Calculated properties

Formula; Space group; Case; Theory; Remark; Result; experimental value
CoPt3Cu8Al2; Pm; -; EAM (force field); -; B0 130 GPa; -
ordered In₀.₅Al₀.₅P; No. 6; silicon dopant on a phosphorus site (site 1 of 6), substitution level 1/12; DFT-r2SCAN; -; "lattice parameter along the a axis 7.021 Å; b lattice parameter 3.981 Å; cell parameter along the c axis 9.924 Å; average distance from the dopant site to its 4 nearest neighbors 2.526 Å; ΔV/V (per-atom volumes) 0.700 %"; -
KGdS₂; No. 166; -; DFT-r2SCAN; -; volume 26.5 Å³ per atom; volume 26.29 Å³/atom (293 K, diffraction)
YbPd; No. 221; neutral vacant ytterbium site, 32-site supercell, μ_Pd at the Pd-rich limit; SevenNet-0 (machine-learned potential); -; formation enthalpy 0.35 eV; -
CaY3Bi4; P2/c; (110) surface, 11.2 Å film; vdW-DF3-opt2; doubtful; density of states within about 0.2 eV of the Fermi energy 0.677 states/eV per atom; -
V₂AlC (112̄0) surface; No. 160; film 5.8 angstroms in thickness; DFT-r2SCAN; -; "mean nearest-neighbor separation 2.127 Å; film thickness t from the outermost nuclear positions 4.566 Å; closest atom–atom distance 1.953 Å"; -
InAl₃As₃Sb; No. 5; neutral arsenic antisite on the aluminum site (next to 2 As and 2 Sb), vs. pure elements, 48 atoms/cell; TM; doubtful: it includes the strain energy of another functional's geometry; formation enthalpy 1.78 eV; -
ordered Ta₀.₅Nb₂.₅W; No. 139; -; DFT-HSE06; -; density of states within about 0.2 eV of the Fermi energy 0.936 states/eV per atom; -
AuSn3Sb; P21/c; (001) surface, 17.8 Å film; DFT-r2SCAN; doubtful; density of states within about 0.2 eV of the Fermi energy 0.423 states/eV per atom; -
MgZrIrIn; No. 216; -; DFT-r2SCAN; -; "lattice parameter along the a axis 6.597 Å; crystal density 9.777 g/cm^3; mean nearest-neighbor separation 2.857 Å; closest atom–atom distance 2.857 Å"; -
TiMn₇In; No. 44; -; BEEF-vdW; doubtful: it includes the strain energy of another functional's geometry; ΔE_mix vs. I4/mmm Ti₈In and I4/mmm Mn₈In -86.45 meV/atom; -
AuGaSe2; P42/m; (101) surface, 8.8 Å film; EV93; -; EA 3.29 eV; -
CoPd₉Cu₂; No. 123; neutral hydrogen interstitial, cell size N_atoms = 48; DFT-r2SCAN; not the ground state; "density of states within about 0.4 eV of the Fermi energy 0.885 states/eV per atom; spin polarisation of the electronic states near the Fermi level -20.94 %; largest single-site spin moment (m_max) 2.349 μ_B"; -
Mg3Rh2Cu; P4/mmm; -; optB88-vdW; doubtful: it includes the strain energy of another functional's geometry; ΔEf -0.42 eV atom⁻¹; -
SbSnPS6; R3; Pb substituting for Sb, 1 in 4; DFT-r2SCAN; -; "calculated max. energy gap near EF 0.551 eV; calculated ε(lowest unoccupied) − ε(highest occupied) 0.000 eV"; -
InBiTe₂; No. 166; -; PET-OMat-S (machine-learned potential); -; volume 35.0 Å³ per atom; -
pyrite-type RuO₂; -; -; PBEsol+DMFT; -; "largest paramagnetic-state d-shell local moment at long times 0.514 μ_B; highest instantaneous on-site magnetic moment of the d electrons 1.676 μ_B"; -
ordered Zr₀.₅Ti₀.₅Pd (110) surface; No. 123; film 8.7 angstroms in thickness; DFT-PBEsol; -; surface energy per unit area 1.73 J/m2; -
Zr₃W₃N₄ (100) surface; No. 5; film 11.8 angstroms in thickness; r2SCAN+SOC; -; workfunction 3.35 eV; -
Zn₂CdBeS₂Te₂; No. 6; -; DFT-HSE06; -; calculated band gap Eg 1.63 eV; -
Pd₅Al₃; No. 55; cadmium dopant on a palladium site (next to 6 Al and 7 Pd), 5% Cd-doped; DFT-r2SCAN; -; "lattice parameter along the a axis 5.410 Å; b lattice parameter 10.58 Å; cell parameter along the c axis 4.056 Å; average distance from the dopant site to its 13 nearest neighbors 2.837 Å; ΔV/V (per-atom volumes) 1.537 %"; -
CaMg2Zn9; C2/m; -; optB88-vdW; doubtful: it includes the strain energy of another functional's geometry; ΔEf -0.24 eV atom⁻¹; -
B2 IrAl; -; titanium dopant on an aluminum site, substitution level 1/16; DFT-PBEsol; doubtful: the average over energy may be far from the value at the Fermi level itself, and can even change the other way; density of states within about 0.4 eV of the Fermi energy 0.465 states/eV per atom; -
ZrCu₃ (0001) surface; No. 194; film 4.2 angstroms in thickness; r2SCAN+SOC; -; workfunction 4.12 eV; -